HSE06 predicts that Fe4IrPd3 (space group P4/mmm) has a computed VBM–CBM gap of 0.00 eV.
PBEsol+DMFT predicts that trigonal CaOsFeO<sub>6</sub> (space group P-31m) (same cell size and shape as BaOsFeO<sub>6</sub>) has a computed VBM–CBM gap of 0.00 eV.
MGGAC gives tetragonal Sc<sub>4</sub>Zr<sub>2</sub>Al<sub>2</sub>SiC (space group I4/mmm) (uniaxially strained by -2.4% along [100]) a computed VBM–CBM gap of 0.00 eV.
AM05 gives monoclinic Pd<sub>3</sub>IrGe<sub>4</sub> (space group C2/m) (same cell size and shape as Co<sub>3</sub>IrGe<sub>4</sub>) a computed VBM–CBM gap of 0.00 eV.
HSE06+D3 predicts that monoclinic WMoSe<sub>4</sub> (space group Pm) has a computed VBM–CBM gap of 1.51 eV. Experimentally, Mo0.5W0.5Se2 (monolayer, P63/mmc) has an optical gap of 1.63 eV (monolayer, 12 K, photoluminescence).
HSE06 gives ZrSeS (space group P-4m2) (-0.5% uniaxial strain along [100]) a computed VBM–CBM gap of 0.74 eV. Experiment gives unstrained ZrSeS (alloy, P-3m1) a band gap of 1.32 eV (optical absorption).
HSE06 predicts that SrCaPb2Te4 (space group Imma) has a computed VBM–CBM gap of 2.44 eV.
GLLB-SC predicts that B1 RbF (uniaxially strained by +1% along [110]) has a computed VBM–CBM gap of 11.34 eV. Experiment gives unstrained RbF (Fm-3m) a band gap of 10.4 eV.
HSE06 gives Cs2CdZnF6 (space group I4/mmm) a computed VBM–CBM gap of 5.63 eV.
rSCAN predicts that tetragonal Hg<sub>5</sub>SeTe<sub>4</sub> (space group I-4m2) (shear strain of +3.6% between the [001] and [110] directions) has a computed VBM–CBM gap of 0.00 eV.
HSE06 predicts that CaV2O6 (space group C2/m) (-2.4% biaxial strain in the (001) plane) has a computed VBM–CBM gap of 4.53 eV.
r2SCAN gives orthorhombic Sn<sub>3</sub>Si<sub>2</sub> (space group Imma) a computed VBM–CBM gap of 0.00 eV.